Simulation summary

formula & symmetry & case & experiment & theory & volume [Å³ per atom] \\
\hline
MgTlAs & P4/nmm & - & - & r2SCAN+rVV10 & 25.0 \\
MoRu3BeSi2 & Pnma & - & - & r2SCAN & 12.5 \\
MgBeMn2Ga3AlMo3O16 & P3m1 & - & - & HSE06 & 10.5 \\
Hf2Zr2C3Cl2 & P-3m1 & - & - & r2SCAN+D4 & 15.7 \\
Sr4TiNb2WO12 & I4/mmm & - & - & r2SCAN & 12.7 \\
AgPt3O6 & Cmmm & - & - & r2SCAN & 11.7 \\
arsenic monoselenide (AsSe) & I4/mmm & - & AsSe (P21/c): volume = 26.65 Å³/atom (diffraction) & rev-vdW-DF2 & 23.4 \\
zinc blende ZnSe & F-43m & - & volume = 22.55 Å³/atom (diffraction) & r2SCAN+rVV10 & 22.4 \\
K2Pt3SnS6 & R-3m & - & - & optB86b-vdW & 23.4 \\
ZrGe2N4 & R-3m & - & - & HSE06+D3 & 11.6 \\
ZrCuBi & P4/nmm & - & - & rev-vdW-DF2 & 21.6 \\
NiZnGa4 & P4/mmm & - & - & PBEsol & 15.5 \\
Hf3Be2Ge2 & Immm & - & - & r2SCAN & 15.7 \\
Sc2WO6 & Pbcn & - & - & r2SCANh & 11.5 \\
Tm10Zr4O23 & Amm2 & - & - & r2SCAN0 & 15.0 \\
MnFeNi2B4 & Pm & - & - & r2SCAN & 8.1 \\
copper iron diselenide (CuFeSe2) & P-4m2 & - & CuFeSe2 (P-42c): volume = 21.12 Å³/atom (diffraction) & HSEsol & 20.9 \\
Cs(OF2)(PF6) & P-1 & - & - & r2SCAN+rVV10 & 15.0 \\
YCuZnAs2 & P3m1 & - & - & r2SCAN & 19.5 \\
Tb2Ni2O7 & Fd-3m & - & - & r2SCAN+U & 10.8 \\
PtGe2P2 & P2_1/c & - & - & r2SCAN & 17.7 \\
Hf4Nb2O13 & Ima2 & no spin & - & r2SCAN & 10.6 \\
LaSiAsPH & Pca2_1 & - & - & r2SCAN & 19.7 \\
KTlMoO4 & C2/m & - & - & r2SCAN+rVV10 & 18.2 \\